Calculated properties

1. SnGeSi8 in R3m: HSEsol calculated smallest direct gap 0.914 eV
2. Cd6Se5Te in R3, +1% [0001] uniaxial strain: MACE-MPA-0 (machine-learned potential) volume 31.4 Å³/atom
3. In4TeSe2S in R3m: r2SCAN (remark: doubtful: it includes the strain energy of another functional's geometry) energy of formation -0.60 eV/atom
4. Ag2GaAlO4 in C2/m: rSCAN energy of formation -1.74 eV/atom
5. wurtzite AlAs in P63mc, -1% biaxial strain in the (10-10) plane: AM05 lowest optical phonon at the zone centre (negative if imaginary) 66.24 cm⁻¹
6. Mo3WS8 in Pmm2, ε_biax = +1.2% in the (010) plane: PBE+D3(BJ) volume 17.6 Å³/atom
7. Ge2TeSe, sheet, +2% uniaxial strain along a shortest lattice vector, other dimensions held: PBE (remark: doubtful: the k-points may have missed a band edge, or a crossing of bands) electron affinity 3.59 eV
8. zinc-blende InSb in F-43m, +1% uniaxial strain along [001]: PBE+D3(BJ) volume 35.1 Å³/atom; vs experimental value: unstrained InSb (F-43m): volume 33.98 Å³/atom (diffraction)
9. Ru4N3 in I4/mmm, using the Nb4N3 cell parameters: LDA net moment 0.00 μB/atom
10. GaIn2P3 in Imm2: PBEsol longest distance from In to its first shell of neighbours 2.542 Å
11. SnPbTe2 in P4/mmm: LDA (remark: doubtful) elastic constant C44 18.98 GPa, Poisson's ratio (Hill average) 0.226, longitudinal speed of sound in a polycrystal 3.473 km/s, transverse speed of sound in a polycrystal 2.067 km/s, elastic Debye temperature 216.2 K; vs experimental value: Pb0.50Sn0.50Te (alloy, NaCl structure, Fm-3m): Debye temperature 181.7 K (from elastic constants, from room-temperature elastic constants)
12. Ru5Nb2Ta2Ti in P4/mmm: r2SCAN density of states within about 0.2 eV of the Fermi level 0.816 states/eV per atom
13. TiSiC2 in P63mc: PBE mean electron mass 0.38 m_e
14. SnCaO2S in P4/mmm: PBE volume 17.1 Å³/atom
15. Ni2PdIrSi4 in Pm: PBEsol energy of formation -0.63 eV/atom
16. Pt2SSe3 in P21/m, -1% uniaxial strain along [001]: PBE+D3(BJ) density of states within about 0.4 eV of the Fermi level 0.220 states/eV per atom, energy relative to the unstrained cell 0.822 meV/atom, uniaxial stress, positive in tension -1.342 GPa